chromium tantalate (#31) (FM ordering) was studied in PBEsol, where its formation energy equals -2.35 eV/atom.
Within SevenNet-l3i5 (machine-learned potential), As2GeOSi (#9) is found to have a bulk modulus of 13 GPa.
MgBe2N2 (P-3m1) was studied in HSE06@PBE, where its calculated smallest direct gap equals 6.519 eV.
Within PBEsol, Al5Cu2NiRh2 (#12) (-0.8% strain applied along the [010] axis) is found to have a volume of 13.7 Å³/atom.
ReS3TeV (#156) was studied in PBE+D3(BJ), where its density equals 7.257 g/cm³, its mean distance to the nearest neighbour equals 2.421 Å, its lattice constant a equals 3.185 Å, its lattice constant c equals 12.00 Å and its mean distance from the Re site to its 3 nearest neighbours equals 2.364 Å.
Within LDA, Al3InP4 (#215) is found to have a formation energy of -0.53 eV/atom.
Experiment gives BP (zinc blende, F-43m) at ambient pressure a highest zone-centre phonon of 794 cm⁻¹ (300 K, Raman scattering). Within PET-MAD-S 1.6 (machine-learned potential), wurtzite boron phosphide (#186) (at p = 10 GPa) (remark: without LO-TO splitting) is found to have a highest zone-center phonon frequency of 859 cm-1.
NiPdSi (#156) was studied in optB88-vdW (remark: doubtful: it relaxed to a cell whose proportions differ from the given one's by over 8%), where its calculated band gap equals 0.00 eV.